When RuN2 (ruthenium dinitride) (Pnnm, #58) (+4.5% uniaxial strain along [001]) is calculated with r²SCAN, the unit cell dimension a is 4.003 Å, the cell length b is 4.883 Å, the lattice parameter c is 2.832 Å, the ρ is 7.744 g/cc, the mean nearest-neighbour distance is 1.572 Å and the minimum first-shell coordination distance d_min of N is 1.327 Å. Experimentally, RuN2 (Pnnm) has a = 4.073, b = 4.888, c = 2.707 Å (on the paper's own axes).
We ran r²SCAN on CaAl2C2 (P-3m1) and found that its unit cell dimension a is 3.461 Å, its lattice parameter c is 6.256 Å, its ρ is 3.022 g/cc, its mean nearest-neighbour distance is 2.182 Å, its minimum first-shell coordination distance d_min of Ca is 2.698 Å and its maximum first-shell Ca–neighbour separation r_max is 3.037 Å.
We ran GGA-PBEsol on Gd2MnFe2 (Immm, #71) (at 7.5 GPa) and found that its unit cell dimension a is 3.666 Å, its cell length b is 5.000 Å, its lattice parameter c is 8.722 Å, its ρ is 9.996 g/cc, its mean nearest-neighbour distance is 2.463 Å and its minimum first-shell coordination distance d_min of Gd is 2.805 Å.
We ran r²SCAN on WC-type hafnium monosulfide and found that its unit cell dimension a is 3.394 Å, its lattice parameter c is 3.433 Å, its ρ is 10.21 g/cc, its mean nearest-neighbour distance is 2.605 Å and its average distance between Hf and its 6 nearest neighbours is 2.605 Å. Experimentally, it has a = 3.375, c = 3.435 Å (hexagonal).
When Cd3ZnS3Se (Pm, #6) is calculated with HSE, the unit cell dimension a is 6.721 Å, the cell length b is 4.106 Å, the lattice parameter c is 7.196 Å, the ρ is 4.831 g/cc, the mean nearest-neighbour distance is 2.469 Å and the lattice angle β of the conventional cell is 90.40 °.
We ran r²SCAN on Al3P2As (I-4m2, #119) (+1% biaxial strain in the (001) plane) and found that its unit cell dimension a is 3.957 Å, its lattice parameter c is 16.45 Å, its ρ is 2.809 g/cc, its mean nearest-neighbour distance is 2.398 Å, its minimum first-shell coordination distance d_min of Al is 2.388 Å and its maximum first-shell Al–neighbour separation r_max is 2.444 Å.
When thortveitite-type YPS (-1% biaxial strain in the (001) plane) is calculated with r²SCAN, the unit cell dimension a is 6.815 Å, the cell length b is 8.901 Å, the lattice parameter c is 4.782 Å, the ρ is 4.042 g/cc, the mean nearest-neighbour distance is 1.737 Å and the minimum first-shell coordination distance d_min of Y is 2.236 Å. As measured, Y2Si2O7 (C2/m) has a = 6.873, b = 8.97, c = 4.718 Å (298 K, on the paper's own axes). As measured, unstrained Y2Si2O7 (keiviite, monoclinic, thortveitite group, C2/m) has a density of 4.05 g/cm³.
We ran HSE06+D3 on AuBr3 (P-1) (at 3 GPa) and found that its unit cell dimension a is 6.124 Å, its cell length b is 6.099 Å, its lattice parameter c is 6.540 Å, its ρ is 6.675 g/cc, its mean nearest-neighbour distance is 2.415 Å and its minimum first-shell coordination distance d_min of Au is 2.399 Å.
We ran r²SCAN on ZrAu (Pmma) and found that its unit cell dimension a is 4.943 Å, its cell length b is 3.046 Å, its lattice parameter c is 5.177 Å, its ρ is 12.28 g/cc and its mean nearest-neighbour distance is 2.932 Å.
We ran r²SCAN on MgLa2SiO6 (I4/m, #87) (+1.2% biaxial strain in the (001) plane) and found that its unit cell dimension a is 5.439 Å, its lattice parameter c is 7.587 Å, its ρ is 6.306 g/cc, its mean nearest-neighbour distance is 1.969 Å, its minimum first-shell coordination distance d_min of Si is 1.778 Å and its maximum first-shell Si–neighbour separation r_max is 1.813 Å.
We ran HSE on CdAlSbSe (R3m, #160) (-3% biaxial strain in the (0001) plane) and found that its unit cell dimension a is 4.221 Å, its lattice parameter c is 21.66 Å, its ρ is 5.071 g/cc, its mean nearest-neighbour distance is 2.532 Å, its minimum first-shell coordination distance d_min of Al is 2.425 Å and its maximum first-shell Al–neighbour separation r_max is 2.610 Å.
We ran r²SCAN on Ca2BiSbO6 (R-3) and found that its unit cell dimension a is 5.875 Å, its lattice parameter c is 14.13 Å, its ρ is 5.979 g/cc, its mean nearest-neighbour distance is 2.096 Å and its average distance between Ca and its 6 nearest neighbours is 2.430 Å.
When Mg2ZnN2 (I4/mmm, #139) is calculated with r²SCAN, the unit cell dimension a is 3.121 Å, the lattice parameter c is 12.16 Å, the ρ is 3.983 g/cc, the mean nearest-neighbour distance is 1.960 Å, the minimum first-shell coordination distance d_min of Zn is 1.833 Å and the maximum first-shell Zn–neighbour separation r_max is 1.833 Å.
When TaRuRh2 (P4/mmm, #123) is calculated with GGA-PBEsol, the unit cell dimension a is 3.834 Å, the lattice parameter c is 3.874 Å, the ρ is 14.22 g/cc and the mean nearest-neighbour distance is 2.711 Å.
When AlB2N3 (Cm, #8) is calculated with r2SCAN+rVV10, the unit cell dimension a is 5.728 Å, the cell length b is 2.629 Å, the lattice parameter c is 7.000 Å, the ρ is 2.923 g/cc, the mean nearest-neighbour distance is 1.535 Å and the lattice angle β of the conventional cell is 102.4 °.
When MgFeNi2C (P4/mmm, #123) is calculated with GGA-PBEsol, the unit cell dimension a is 3.783 Å, the lattice parameter c is 3.703 Å, the ρ is 6.567 g/cc and the mean nearest-neighbour distance is 2.027 Å.
We ran GGA-PBEsol on β′-molybdic anhydride (P21/c, #14) and found that its unit cell dimension a is 7.255 Å, its cell length b is 7.648 Å, its lattice parameter c is 10.67 Å, its ρ is 4.386 g/cc, its mean nearest-neighbour distance is 1.770 Å and its lattice angle β of the conventional cell is 132.6 °. Experimentally, MoO3 (P21/c) has a = 7.425 Å (neutron powder diffraction, on the paper's own axes). Experimentally, MoO3 (Pnma) has a density of 4.696 g/cm³ (299 K).
We ran r²SCAN on ordered Cs0.5Rb0.5Br (P-6m2, #187) and found that its unit cell dimension a is 4.875 Å, its lattice parameter c is 8.718 Å, its ρ is 3.500 g/cc, its mean nearest-neighbour distance is 3.530 Å and its average distance between Br and its 6 nearest neighbours is 3.561 Å.
When Rb2HfBr4I2 (C2/m, #12) (-2.4% uniaxial strain along [010]) is calculated with r²SCAN, the unit cell dimension a is 13.87 Å, the cell length b is 7.532 Å, the lattice parameter c is 7.842 Å, the ρ is 4.514 g/cc, the mean nearest-neighbour distance is 2.892 Å and the minimum first-shell coordination distance d_min of I is 2.876 Å.
We ran r²SCAN on CsYSe2 (P-3m1, #164) and found that its unit cell dimension a is 4.223 Å, its lattice parameter c is 8.532 Å, its ρ is 4.785 g/cc and its mean nearest-neighbour distance is 3.084 Å.
We ran r²SCAN on SrRuP (P4/nmm, #129) and found that its unit cell dimension a is 4.019 Å, its lattice parameter c is 9.086 Å, its ρ is 4.970 g/cc, its mean nearest-neighbour distance is 2.624 Å, its minimum first-shell coordination distance d_min of P is 2.328 Å and its maximum first-shell P–neighbour separation r_max is 2.328 Å.
When Ca2IrAgC (P4/mmm, #123) is calculated with r²SCAN, the unit cell dimension a is 5.137 Å, the lattice parameter c is 3.822 Å, the ρ is 6.457 g/cc and the mean nearest-neighbour distance is 2.432 Å.
When ZrHfNbN3 (P3m1, #156) is calculated with r²SCAN, the unit cell dimension a is 3.194 Å, the lattice parameter c is 7.781 Å, the ρ is 9.773 g/cc, the mean nearest-neighbour distance is 2.232 Å, the minimum first-shell coordination distance d_min of Nb is 2.230 Å and the maximum first-shell Nb–neighbour separation r_max is 2.268 Å.
We ran GGA-PBEsol on ordered SnSe0.75Te0.25 (R-3m, #166) (-0.75% biaxial strain in the (0001) plane) and found that its unit cell dimension a is 4.237 Å, its lattice parameter c is 41.96 Å, its ρ is 6.410 g/cc, its mean nearest-neighbour distance is 2.990 Å, its minimum first-shell coordination distance d_min of Se is 2.972 Å and its maximum first-shell Se–neighbour separation r_max is 2.976 Å.
When Nb2TiSnS8 (P-1, #2) is calculated with r2SCAN+D3(BJ), the unit cell dimension a is 6.732 Å, the cell length b is 6.762 Å, the lattice parameter c is 7.027 Å, the ρ is 4.064 g/cc, the mean nearest-neighbour distance is 2.465 Å and the minimum first-shell coordination distance d_min of S is 2.439 Å.
We ran r²SCAN on delafossite AgAlO2 (R-3m) (at 6 GPa) and found that its unit cell dimension a is 2.844 Å, its lattice parameter c is 18.24 Å, its ρ is 6.505 g/cc, its mean nearest-neighbour distance is 1.946 Å, its minimum first-shell coordination distance d_min of Ag is 2.087 Å and its maximum first-shell Ag–neighbour separation r_max is 2.087 Å. Measurements on AgAlO2 (R-3m) at ambient pressure find a = 2.89, c = 18.27 Å.
When MoN2 (P-6m2) (-3% biaxial strain in the (0001) plane) is calculated with r²SCAN, the unit cell dimension a is 2.822 Å, the lattice parameter c is 3.928 Å, the ρ is 7.598 g/cc, the mean nearest-neighbour distance is 1.612 Å, the minimum first-shell coordination distance d_min of Mo is 2.067 Å and the maximum first-shell Mo–neighbour separation r_max is 2.067 Å.
When Ag2HgCl2Br2 (C2) is calculated with r²SCAN, the unit cell dimension a is 8.433 Å, the cell length b is 11.46 Å, the lattice parameter c is 5.987 Å, the ρ is 5.146 g/cc, the mean nearest-neighbour distance is 2.581 Å and the lattice angle β of the conventional cell is 133.8 °.
We ran r²SCAN on ordered In0.25Al0.75N (Pm, #6) and found that its unit cell dimension a is 5.189 Å, its cell length b is 3.195 Å, its lattice parameter c is 5.591 Å, its ρ is 4.511 g/cc, its mean nearest-neighbour distance is 1.911 Å and its lattice angle β of the conventional cell is 90.31 °.
When ScSnTe (P4/nmm, #129) (+1% biaxial strain in the (001) plane) is calculated with GGA-PBEsol, the unit cell dimension a is 4.092 Å, the lattice parameter c is 8.785 Å, the ρ is 6.575 g/cc, the mean nearest-neighbour distance is 2.976 Å, the minimum first-shell coordination distance d_min of Te is 3.017 Å and the maximum first-shell Te–neighbour separation r_max is 3.053 Å.
When ZrTiCu (P4/mmm, #123) is calculated with r²SCAN, the unit cell dimension a is 3.092 Å, the lattice parameter c is 10.82 Å, the ρ is 6.507 g/cc and the mean nearest-neighbour distance is 2.771 Å.
When CdHg2Zn2Te5 (R3m, #160) is calculated with r²SCAN, the unit cell dimension a is 4.509 Å, the lattice parameter c is 55.52 Å, the ρ is 6.534 g/cc and the mean nearest-neighbour distance is 2.728 Å.